Computed values

With r2SCAN+rVV10, we obtain for monoclinic Na₄Sn₃S₈ (No. 15) an atomic volume of 23.9 A^3/atom.
Calculations on ZnIn2SnSb4 (Pc) with r2SCAN+rVV10 yield an atomic volume of 32.9 A^3/atom.
With DFT (r2SCAN), we obtain for LaHf2F11 (Ibam) an atomic volume of 15.6 A^3/atom.
Calculations on Ga2BiSb (I-42d) with r2SCAN+rVV10 yield an atomic volume of 29.9 A^3/atom.
Calculations on monoclinic KCo(C₂H₈N₂)(CO₃)₂·H₂O (No. 13) with r2SCAN+U+rVV10 yield an atomic volume of 9.5 A^3/atom. Measurements on it find a volume of 9.81 Å³/atom (173 K, diffraction).
With r2SCANh, we obtain for CuGeAsS (R3m) an atomic volume of 20.0 A^3/atom.
With r2SCAN+rVV10, we obtain for Y2RuO6 (P21/c) an atomic volume of 12.5 A^3/atom.
With r2SCAN+rVV10, we obtain for monoclinic ScTi₅N₆ (No. 12) an atomic volume of 9.7 A^3/atom.
Calculations on monoclinic Ga₁₆Te₈Se₃₁S (No. 8) with HSEsol yield an atomic volume of 25.7 A^3/atom.
Calculations on orthorhombic sodium orthoniobate (No. 31) (NSP calculation) with r2SCAN+U+rVV10 yield an atomic volume of 14.4 A^3/atom. Experiment gives Na3NbO4 (C2/m) a volume of 12.16 Å³/atom (20 K, diffraction).
With DFT (r2SCAN), we obtain for orthorhombic Ra₃SnO₄ (No. 31) an atomic volume of 21.9 A^3/atom.
Calculations on Cu3Hg2Ga3Te8 (P-4) with r2SCAN+rVV10 yield an atomic volume of 28.7 A^3/atom.
With r2SCAN+rVV10, we obtain for monoclinic zinc phosphorus triselenide (No. 12) an atomic volume of 23.0 A^3/atom.
Calculations on cubic Sr₃Pd₄In₄ (No. 217) with DFT (r2SCAN) yield an atomic volume of 25.5 A^3/atom.
Calculations on Bi12Sc11AlO48 (C2) with r2SCANh yield an atomic volume of 12.3 A^3/atom.
With DFT (r2SCAN), we obtain for orthorhombic EuInN (No. 63) an atomic volume of 19.1 A^3/atom.